formula	symmetry	case	method	result	observed
alpha-hexacelsian (barium aluminosilicate)	-	-	r2SCAN	V/N 14.6 Å³/atom	BaAl2Si2O8 (P21/c): volume 14.31 Å³/atom (diffraction)
sodium pentazolate	Amm2	-	r2SCAN	net spin moment 0.00 μB/atom	-
NaGa2Al2	I4/mmm	-	r2SCAN	r2SCAN resistivity of a square wire of width 8 nm at room temperature 21.7 uOhm cm	-
Te3O5F2	P21	-	r2SCAN+rVV10	calculated band gap E_g 3.62 eV	-
SrNi2	P6/mmm	element: Ni	r2SCAN, with a core hole	mean Ni 2p3/2 core-level binding energy from core-hole calculations 851.80 eV; range of Ni 2p3/2 core-level binding energies across sites 0.00 eV	-
Ga4SiS4	I-4	-	HSE06	calculated band gap E_g 3.14 eV	-
Pd4HgIn3	Im-3m	-	r2SCAN	density 11.55 g/cm^3; decomposition energy ΔE_d (compound minus competing phases) 35 meV/atom; energy of cohesion 3.48 eV per atom; Fermi-level density of states 0.33 per eV per atom	-
lithium chlorite	C2/m	-	r2SCAN	optical permittivity ε_opt 2.46	-
Li2SiO3	Cmc21	-	r2SCAN	r2SCAN high-frequency relative permittivity 2.56	-
Li8SrPt	R-3	-	r2SCAN	net spin moment 0.00 μB/atom	-
Na4BaAs2	R-3m	-	r2SCAN+rVV10	V/N 26.6 Å³/atom	-
phospham	R3	-	r2SCAN+rVV10	net spin moment 0.00 μB/atom	-
BaSnBrCl3	P21/m	-	r2SCAN	r2SCAN high-frequency relative permittivity 4.20	-
SnIBr	Pnma	-	r2SCAN+rVV10	lowest optical phonon frequency at Γ 27 1/cm; ω_max(Γ) with LO–TO splitting 179 1/cm; mean polar phonon frequency 51 1/cm	-
γ-palladium(II) chloride	-	temperature: 300, bands: hse06, carriers: holes, doping: 19	phonons at Γ and the response to a field (r2SCAN+rVV10)	AMSET input static dielectric constant ε_0 6.3; ħω_po 34 meV	-
TiNiBe2	Fm-3m	-	r2SCAN	density 4.99 g/cm^3; decomposition energy ΔE_d (compound minus competing phases) 106 meV/atom; energy of cohesion 4.52 eV per atom; Fermi-level density of states 0.52 per eV per atom	-